Computed values

compound & space group & system & functional & remark & result & experiment \\
\hline
Ca2ZnH3O3F3 & #8 & - & PBEsol & doubtful & hole effective mass (harmonic mean over directions) 3.695 m_0 & - \\
In3SeS & P2/m & - & PET-OMAD-S (machine-learned potential) & - & G_Hill 16.03 GPa; E_VRH 42.64 GPa; highest Γ-point phonon frequency of the simulation cell 190.1 1/cm; mixing enthalpy with respect to R-3m In3Se2 and R-3m In3S2 4.581 meV atom⁻¹; VRH Poisson's ratio 0.330; polycrystalline longitudinal elastic wave velocity vl 3.211 km/s & - \\
ZrMoZn6 & P4/mmm & - & MACE-MPA-0 (machine-learned potential) & without LO-TO splitting & maximum zone-center phonon frequency (no LO-TO splitting) 195 1/cm & - \\
TaRu3Ga2 & #123 & - & r2SCAN & - & lowest zone-center optical phonon frequency (negative if imaginary) 84.78 1/cm & - \\
GdYO2F2 & #12 & - & r2SCAN & - & bulk modulus 143 GPa & - \\
Cs2ZnO2 & I4/mmm & - & PBEsol & - & CBM effective mass 0.49 m_0 & - \\
Hf2PtS2Se4 & #156 & - & GAM & - & calculated E_gap 0.30 eV & - \\
ZrGe & #63 & - & PET-OMAD-S (machine-learned potential) & without LO-TO splitting & maximum zone-center phonon frequency (no LO-TO splitting) 248 1/cm & - \\
beta-cristobalite SiO2 & #122 & +3.6% [110]/[001] shear strain & PBEsol & - & calculated E_gap 5.73 eV & unstrained SiO2 (phase not stated): band gap 9.0 eV (indirect) \\
HfNbSi2As2 & #99 & - & WC & - & ΔEf -0.71 eV atom⁻¹ & - \\
ordered In0.25Ga0.75As & #25 & (010) plane strained biaxially by +1%, remaining dimensions unchanged & PET-OMAD-S (machine-learned potential) & - & lowest zone-center optical phonon frequency (negative if imaginary) 51.61 1/cm & - \\
CaTlSbCl6 & P312 & - & PBEsol & - & elastic stiffness coefficient c33 14.17 GPa; elastic stiffness coefficient c44 7.24 GPa; VRH Poisson's ratio 0.345; polycrystalline longitudinal elastic wave velocity vl 2.635 km/s; aggregate shear-wave velocity VS 1.280 km/s; Debye temperature from elastic constants 135.3 K & - \\
AgPt3 & #47 & - & r2SCAN & - & atomic volume 15.7 A^3/atom & AgPt3 (Pm-3m): volume 14.83 Å³/atom (diffraction) \\
Rb2BiSbO4 & #5 & -3% [100] uniaxial strain & optPBE-vdW & - & atomic volume 21.5 A^3/atom & - \\
LiRuBr6 & #148 & - & r2SCAN & not the ground state; without LO-TO splitting & maximum zone-center phonon frequency (no LO-TO splitting) 232 1/cm & - \\
SrPdZn2In & #44 & - & LDA & - & density of electronic states g(E) within roughly 0.2 eV on either side of the Fermi level 0.536 states/eV per atom & - \\
MnGaGe & P4/nmm & - & PBEsol & - & net spin moment 0.57 μB per atom & net moment 0.553 μB/atom (at 4.2 K, from the saturation magnetisation) \\
Li2Mg2InGaO6 & C2 & - & PBEsol & - & atomic volume 9.6 A^3/atom & - \\
Ca5Bi2O2 & P4/mmm & - & WC & - & atomic volume 23.7 A^3/atom & - \\
Hf3Se2Te4 & #164 & - & optB88-vdW & - & density of electronic states g(E) within roughly 0.2 eV on either side of the Fermi level 0.253 states/eV per atom & - \\
Nb2Co & #139 & - & HSE06 & - & lowest zone-center optical phonon frequency (negative if imaginary) 136.2 1/cm & - \\
Fr2RbBiF6 & #225 & - & N12 & - & atomic volume 24.0 A^3/atom & - \\
SrCa2S3 & #164 & - & LDA & without LO-TO splitting & maximum zone-center phonon frequency (no LO-TO splitting) 316 1/cm & - \\
Ti6W3NiPd2 & #71 & - & EAM (force field) & - & G_Hill 52.35 GPa; E_VRH 142.9 GPa; highest Γ-point phonon frequency of the simulation cell 263.6 1/cm; mixing enthalpy with respect to Fm-3m Ti2WNi and Fm-3m Ti2WPd 0.796 meV atom⁻¹; VRH Poisson's ratio 0.365; polycrystalline longitudinal elastic wave velocity vl 5.156 km/s & - \\